Simulation summary

DFT-r2SCAN run on TiRuIrAl (P4mm), +2% uniaxial strain along [110], other dimensions held (remark: without LO-TO splitting) finished: highest phonon wavenumber at q = 0 (without LO–TO splitting) = 407 cm⁻¹
DFT-PBE run on Mg3CdZn2O6 (P3m1), -2% biaxial strain in the (0001) plane finished: strain perpendicular to the (0001) plane = 1.859 %
DFT (LDA) run on fluorite-type PtSn2 finished: density of electronic states g(E) within roughly 0.2 eV on either side of the Fermi level = 0.341 states/eV per atom, Fermi velocity averaged over the Fermi surface = 9.109 10⁵ m/s, polycrystalline shear modulus in the Voigt-Reuss-Hill approximation = 27.63 GPa, modulus of elasticity (Hill average) = 76.94 GPa, C11 = 166.6 GPa, C12 = 95.42 GPa
PBE+D3(BJ) run on ordered Si0.25Ge0.75O2 (Immm) finished: average volume per atom = 9.3 Å3/atom
PET-OMAD-S (machine-learned potential) run on AlBSb2 (P-6m2) (remark: doubtful: it includes the strain energy of another functional's geometry) finished: formation energy = 1.00 eV atom⁻¹
DFT-PBEsol run on BaBiO3 (Pm-3m), started as R32 finished: formation energy = -1.89 eV atom⁻¹
PET-OMat-S (machine-learned potential) run on RbKHo2S4 (C2/m) finished: lowest zone-center optical phonon frequency (negative if imaginary) = 69.57 cm⁻¹
vdW-DF-C09 run on Cu2AgIn (F-43m) finished: formation energy = 0.09 eV atom⁻¹
DFT-PBE run on Ta7Co6B8 (P6/m) finished: net spin moment = 0.08 Bohr magnetons per atom
DFT-PBE run on NiAl3 (I4/mmm) finished: a-axis lattice constant = 3.840 Å, lattice constant c = 7.740 Å, calculated density = 4.064 g cm⁻³, average distance from each atom to its closest neighbor = 2.715 Å; vs expt.: NiAl3 (Pnma): density = 4 g/cm³
DFT-r2SCAN run on ordered In0.25Sc0.75N (P-6m2) finished: average volume per atom = 13.8 Å3/atom
DFT-PBEsol run on K2CaC2O6 (R-3m), +1.5% uniaxial strain along [1-100] finished: electron effective mass m* = 1.09 m_e
DFT-PBEsol run on ordered AlP0.5As0.5 (R3m) finished: shear sound speed (polycrystalline) = 3.744 km s⁻¹, θ_D^el = 442.0 K
PBE+D4 run on ordered Rb1.5K1.5AgO (P-4m2) finished: formation energy = -0.48 eV atom⁻¹
SevenNet-0 (machine-learned potential) run on MgCd2SnO4 (P3m1) finished: average volume per atom = 16.4 Å3/atom
MACE-MPA-0 (machine-learned potential) run on Mg4HfSnO8 (C2/m) finished: average volume per atom = 12.0 Å3/atom
SevenNet-0+D3(BJ) (machine-learned potential) run on tetradymite-type Sb2SeTe2, +1.5% uniaxial strain along [11-20] finished: average volume per atom = 29.9 Å3/atom; vs expt.: unstrained Sb2SeTe2 (R-3m): volume = 30.32 Å³/atom (302 K, diffraction)
vdW-DF run on BAs (P63/mmc), +4.5% uniaxial strain along [11-20] finished: total energy per atom referenced to zero strain = 31.30 meV per atom, uniaxial stress (+ tensile, − compressive) = 10.49 GPa
r2SCAN+D3(BJ)-ATM run on WVS3Se (P3m1) finished: net spin moment = 0.15 Bohr magnetons per atom
DFT-PBEsol run on Zn6S3SeTe2 (P3m1), +1.6% biaxial strain in the (0001) plane finished: direction-averaged hole mass m_h (harmonic mean) = 0.292 m_e, total energy per atom referenced to zero strain = 3.936 meV per atom, avg. in-plane stress (+ = tension) = 1.904 GPa
DFT-PBE run on ordered ScIn0.5Ga0.5S3 (P-6m2) finished: theoretical VBM–CBM gap = 0.26 eV
DFT-PBE run on Pb3Ti2SnO9 (Cm), +1.5% biaxial strain in the (001) plane, other dimensions held finished: direction-averaged hole mass m_h (harmonic mean) = 0.735 m_e, total energy per atom referenced to zero strain = 3.098 meV per atom, avg. in-plane stress (+ = tension) = 2.536 GPa
PBE+D3(BJ) run on SbVS4 (P63/mmc), spins ferromagnetic finished: net spin moment = 0.15 Bohr magnetons per atom
PBE+SOC run on MgO finished: polycrystalline shear modulus in the Voigt-Reuss-Hill approximation = 120.1 GPa, modulus of elasticity (Hill average) = 285.3 GPa, C11 = 275.3 GPa, C12 = 91.06 GPa, C44 = 143.4 GPa; vs expt.: shear modulus = 131 GPa, Young's modulus = 294.7 GPa (ceramic, 298 K, density 3.506 g/cm3), C11 = 286 GPa (single crystal, 293 K, ultrasonic), C12 = 92 GPa (single crystal), C44 = 148 GPa (single crystal, 293 K, ultrasonic)